Computed values

MACE-MPA-0 (machine-learned potential) run on tetragonal KMn2As2 (space group I4/mmm, #139) (remark: not the ground state) finished: volume = 21 Å³/atom
MACE-MPA-0 (machine-learned potential) run on B1 zirconium monocarbide finished: volume = 13 Å³/atom; vs experiment: volume 12.98 Å³/atom (298 K, diffraction)
SevenNet-l3i5 (machine-learned potential) run on monoclinic AlIn5N6 (space group Cm, #8) finished: volume = 15 Å³/atom
PBEsol run on pyrochlore-type indium disilicate, at p = 6 GPa finished: mean electron effective mass = 0.29 m_e
HSE06 run on hexagonal AlBN2 (space group P-6m2, #187) finished: computed band gap = 3.7 eV
r2SCAN run on monoclinic K4AgAuBi2 (space group C2/m, #12), ε_biax = +1% in the (100) plane finished: volume = 36 Å³/atom
PBE+U run on Tb2MnVO6 (space group P21/c) finished: lattice constant a = 5.353 Å, lattice constant b = 5.729 Å, lattice constant c = 9.472 Å, β of the conventional cell = 124.1 °
rev-vdW-DF2 run on LiBS2 (space group P3m1), -2% uniaxial strain along [0001] finished: volume = 15 Å³/atom
PBE run on InGaN2 (space group R3m) (remark: without LO-TO splitting) finished: highest zone-center phonon frequency = 615 cm-1
GW (G0W0@PBE) run on MgZnTe2 (space group R3m) finished: computed smallest direct gap = 2.415 eV
PBEsol run on monoclinic Pt2AuAg (space group P2/m, #10), +1.8% shear deformation between [010] and [001] finished: mean distance to the nearest neighbour = 2.782 Å, shortest distance from Au to its first shell of neighbours = 2.782 Å, longest distance from Au to its first shell of neighbours = 2.863 Å
PBE run on monoclinic Ir2CoNi5Si8 (space group Pm, #6), +1% uniaxial deformation along [010] finished: volume = 13 Å³/atom
PBEsol run on HfVSe2Te2, two-dimensional crystal finished: net magnetic moment = 0.2 μB/atom
GFN1-xTB (tight binding) run on CuAu-ordered Ga2PAs (space group P-4m2) (remark: without LO-TO splitting) finished: highest zone-center phonon frequency = 296 cm-1
r2SCAN+rVV10 run on B20 ruthenium monosilicide finished: computed smallest direct gap = 0.393 eV; vs experiment: band gap 0.26 eV (electrical transport)
PET-MAD-S 1.6 (machine-learned potential) run on monoclinic Ir2PtPdSi4 (space group Pm, #6), under biaxial strain of +1.6% in the (001) plane, other dimensions fixed finished: energy relative to the unstrained cell = 9.109 meV/atom, mean in-plane stress, positive in tension = 6.039 GPa
PBE run on defect chalcopyrite cadmium indium telluride, +0.8% uniaxial deformation along [001] finished: hole mass (harmonic mean over directions) = 0.194 m_e
rev-vdW-DF2 run on trigonal Hf2ZrSe4Te2 (space group P3m1, #156) finished: formation energy = -1.2 eV/atom
LAK run on orthorhombic HfZrSi4 (space group Pmma, #51) finished: computed band gap = 0.0 eV
MACE-MPA-0 (machine-learned potential) run on tetragonal PbZn4Se5 (space group I4/mmm, #139) (remark: without LO-TO splitting) finished: highest zone-center phonon frequency = 193 cm-1
PBEsol run on monoclinic InGaAl2P4 (space group Cm, #8) finished: density = 3.499 g/cm³, mean distance to the nearest neighbour = 2.378 Å, lattice constant a = 12.90 Å, lattice constant b = 7.838 Å, lattice constant c = 9.375 Å, β of the conventional cell = 133.5 °
LDA run on corundum-type indium(III) oxide, +3% shear deformation between [1-100] and [0001] finished: mean electron effective mass = 0.15 m_e; vs experiment: unstrained In2O3 (cubic, Ia-3): electron mass 0.3 m_e
revTPSS run on rhombohedral Ge3Si11 (space group R3m, #160), -1% uniaxial deformation along [0001] (remark: doubtful: the gap is so narrow that the bands may be inverted) finished: mean electron effective mass = 0.28 m_e
MACE-MPA-0 (machine-learned potential) run on monoclinic SnSi11 (space group Cm, #8), at p = 8 GPa finished: volume = 21 Å³/atom